Calculated properties

Q: What does revPBE+D3(BJ) give for a sheet of copper(II) selenide in P4/nmm (1 monolayer)?
A: The average DOS within approximately ±0.2 eV of the Fermi level is 0.632 states/eV per atom.

Task: estimate the DFT-PBEsol result for vacancy-ordered double perovskite Cs2SnCl6 in Fm-3m (remark: doubtful: it includes the strain energy of another functional's geometry).
Answer: formation energy from the elements -1.6 eV per atom

Task: estimate the AM05 result for the (11-20) surface of Ru2Ni in P-3m1 (3.9 Å film).
Answer: work function Φ 3.9 eV

Task: estimate the DFT-PBEsol result for Mg4Na4SbP3 in Cm.
Answer: Voigt–Reuss–Hill shear modulus 15.70 GPa, modulus of elasticity (Hill average) 39.15 GPa, highest Γ-point phonon frequency of the simulation cell 378.9 cm⁻¹, energy of mixing ΔE_mix (reference states: NaMgP and NaMgSb, both in space group P63mc) 19.51 meV/atom, Voigt-Reuss-Hill Poisson ratio ν_VRH 0.247 and longitudinal sound velocity v_l (polycrystalline) 4.676 km/s

Q: What does DFT-r2SCAN give for a (11-20)-oriented CdMgS2 surface in P3m1 (t_film = 12.2 Å)?
A: The mean nearest-neighbour (NN) spacing is 2.438 Å, the height difference between the highest and lowest nuclei in the film is 10.70 Å and the shortest nearest-neighbor distance is 2.369 Å.

Q: What does PET-OMat-S (machine-learned potential) give for Mg substituting for Ca in CaGaN in P4/nmm (1 in 8)?
A: The energy of substitution is 1.2 eV.

Task: estimate the DFT-PBEsol result for TiZrSi4 in Amm2.
Answer: average DOS within approximately ±0.2 eV of the Fermi level 0.232 states/eV per atom

Q: What does DFT-PBE give for W2NbSi6 in C2/m?
A: The formation energy from the elements is -0.4 eV per atom.

Task: estimate the AM05 result for MoW7 in P-4m2.
Answer: average DOS within approximately ±0.4 eV of the Fermi level 0.469 states/eV per atom

Q: What does DFT (LDA) give for a sheet of monoclinic indium monoselenide (2-layer)?
A: The hole eff. mass (directional harmonic avg.) is 3.304 m0.

When bulk SiO2 (P42/mnm) is measured, the optical gap is 8.75 eV (single crystal, 290 K, optical absorption threshold).
Q: What does HSE06@PBE give for a (001)-oriented alpha-cristobalite silica surface in P43212 (t_film = 8.6 Å)?
A: The calculated smallest direct gap is 5.707 eV.

Q: What does DFT-PBEsol give for a Ta_Mo center (site 3 of 5) in Mo7WN8 in Pmm2 (1 of 14 replaced)?
A: The average DOS within approximately ±0.4 eV of the Fermi level is 0.381 states/eV per atom.

Q: What does DFT-PBEsol give for CsRb in P21/m?
A: The cell parameter a is 5.050 Å, the cell length b is 8.376 Å, the length of lattice vector c is 9.178 Å, the mass density is 1.879 g/cm³, the mean nearest-neighbour (NN) spacing is 4.957 Å and the angle β between the conventional lattice vectors a and c is 96.18 deg.

Experiment gives SnSe2 (P-3m1) an electron affinity of 5.18 eV (n-type).
Q: What does r2SCAN+D3(BJ) give for a sheet of 4H-tin diselenide (1 monolayer)?
A: The EA is 5.2 eV.

Task: estimate the PET-MAD-S 1.6+D3(BJ) (machine-learned potential) result for Sb4SSe2Te3 in Cm.
Answer: formation energy from the elements -0.2 eV per atom

Q: What does DFT (LDA) give for a (001)-oriented aluminum surface (t_film = 8.0 Å) (remark: doubtful)?
A: The average DOS within approximately ±0.2 eV of the Fermi level is 0.470 states/eV per atom.

Q: What does BLYP give for the (110) surface of zinc-blende GaN in F-43m (9.7 Å film) (remark: doubtful: it includes the strain energy of another functional's geometry)?
A: The surface energy is 1.5 J m-2.

Q: What does DFT-r2SCAN give for Bi substituting for Pb (next to 6 Mg and 6 Pb) in MgPb2 in P-6m2 (1 in 16) (remark: doubtful: it includes the strain energy of another functional's geometry)?
A: The energy of substitution is 0.1 eV.

Q: What does DFT-r2SCAN give for a neutral Pd_Si center (next to 6 Co, 1 Pd and 6 Si) in PdCo3Si4 in R3 (supercell size: 32 atoms) (remark: doubtful: the average over energy may be far from the value at the Fermi level itself, and can even change the other way)?
A: The average DOS within approximately ±0.4 eV of the Fermi level is 0.348 states/eV per atom.

Measurements on Ni3TeO6 (R3) find an ordered moment of 2.03 μB (for Ni, neutron powder diffraction).
Task: estimate the DFT-PBEsol result for nickel orthotellurate in R3 (remark: not the ground state).
Answer: highest spin magnetic moment among all atomic sites 1.558 Bohr magnetons

Task: estimate the DFT-PBE result for a neutral V_Sc center (site 2 of 2) in Al2Sc3N5 in R-3m (supercell size: 40 atoms) (remark: doubtful: the moment doesn't fit the electron count, so bands are partly filled on this k-mesh).
Answer: calculated max. energy gap near E_F 0.783 eV and calculated highest occupied to lowest unoccupied eigenvalue gap 0.000 eV

Q: What does DFT-r2SCAN give for a (001) film of Au2Ti (slab thickness of about 13 Å) (remark: doubtful)?
A: The spin polarization around the Fermi energy is 23.39 %.

Q: What does DFT-PBE give for a neutral Cu vacancy in AlCu2InO4 in P-3m1 (32-atom cell)?
A: The mean outward relaxation of the nearest neighbours around the defect is 0.074 Å and the maximum host-atom displacement Δr_max is 0.092 Å.

Q: What does optB88-vdW give for TaWMoN3 in P3m1?
A: The average DOS within approximately ±0.4 eV of the Fermi level is 0.477 states/eV per atom.